Simulation summary

Formula & Space group & Method & Remark & V/N [A^3/atom] & measured \\
\hline
HfTiZr2O8 & P-1 & LAK & - & 12 & - \\
RuIr5 & C2/m & PET-MAD-S 1.6 (machine-learned potential) & - & 14 & - \\
RbH2ZnOI3 & Cc & DFT-PBEsol & - & 29 & - \\
Zr6CoInSb & P-62m & MACE-MPA-0 (machine-learned potential) & - & 21 & - \\
ZrTaC2 & R-3m & DFT-PBEsol & - & 12 & - \\
Sn2GeSi2CN8 & Pm & DFT-PBE & - & 12 & - \\
PdSeS & P21/c & PET-MAD-S 1.6 (machine-learned potential) & doubtful: it relaxed to a cell whose proportions differ from the given one's by over 8% & 22 & - \\
Ba2TaSnO6 & Fm-3m & WC & - & 15 & - \\
CoNiSi & Pnma & DFT-PBE & - & 11 & - \\
TiSnS4 & P2/m & PBE+D3(BJ) & - & 20 & - \\
Mg3SeO6 & R-3 & MACE-MPA-0 (machine-learned potential) & - & 11 & - \\
Ga4As3Sb & Pmm2 & PET-MAD-S 1.6 (machine-learned potential) & - & 24 & - \\
silver tetrachloroaluminate & C2/m & PET-OMat-S+D3(BJ) (machine-learned potential) & - & 22 & - \\
α-KH2N & - & MACE-MPA-0+D3(BJ) (machine-learned potential) & - & 13 & volume 13.86 Å³/atom (diffraction) \\
MnP-type zirconium monotelluride & - & DFT-PBE & - & 25 & volume 24.20 Å³/atom (293 K, diffraction) \\
Ge2Sn3SiN8 & C2 & DFT-PBEsol & - & 13 & - \\
spinel magnesium indium oxide & Fd-3m & DFT-PBE & - & 14 & - \\
rock-salt indium(III) nitride & Fm-3m & SevenNet-0 (machine-learned potential) & - & 13 & InN (P63mc): volume 15.39 Å³/atom (diffraction) \\
Ga4AlP4As & Imm2 & PET-OMat-S (machine-learned potential) & - & 21 & - \\
Sn2S3Se & Pmc21 & PBE+D3(BJ) & - & 23 & - \\
B1 rubidium fluoride & - & DFT-PBE & - & 24 & volume 22.43 Å³/atom (diffraction) \\
Hf2ZrSn3N8 & C2/m & DFT-PBE & - & 14 & - \\
Cd4Se3Te & Pmm2 & PET-OMat-S (machine-learned potential) & - & 31 & - \\
GeSSe & P3m1 & PBE+D3(BJ) & - & 21 & - \\